TM gives SiO2 (P6_322, no. 182) (uniaxially strained by -2% along [1-100]) an average electron effective mass of 0.58 m0. As measured, SiO2 (amorphous) has an electron mass of 0.5 m_e (film, tunnelling effective mass, thermally grown thin oxide, Fowler-Nordheim tunnelling).
MS2 gives HfO2 (Pa-3, no. 205) (lattice parameters set to PtO2 values) an average electron effective mass of 0.57 m0.
r2SCAN gives ZnInPTe (R3m, no. 160) a Debye temperature from elastic wave velocities of 261.7 K.
LDA gives MnFe2Cd (P4/mmm) an average DOS within approximately ±0.2 eV of the Fermi level of 1.090 states/eV per atom, a mean magnitude of the group velocity on the Fermi surface of 2.731 10⁵ m/s, a spin polarization near the Fermi level of 10.43 % and a largest on-site spin moment of 2.293 μB.
r2SCAN predicts that ZnSeO4 (I4_1/a, no. 88) (remark: doubtful) has a harmonic mean of the directional hole effective masses of 2.433 m0.
LDA predicts that MgHgPb2P4 (I-4, no. 82) has a calculated bandgap of 0.0 eV.
PET-MAD-S 1.6 (machine-learned potential) gives CrB-type YSi (shear strain of +1.5% between the [001] and [010] directions) a total energy per atom referenced to zero strain of 0.727 meV per atom and a shear stress of 0.730 GPa.
PBEsol+DMFT gives cubic SrFeO3 ((001) plane strained biaxially by -1%) a calculated bandgap of 0.0 eV. Experimentally, SrFeO3 (Pm-3m) has a band gap of 0.0 eV (film, ellipsometry).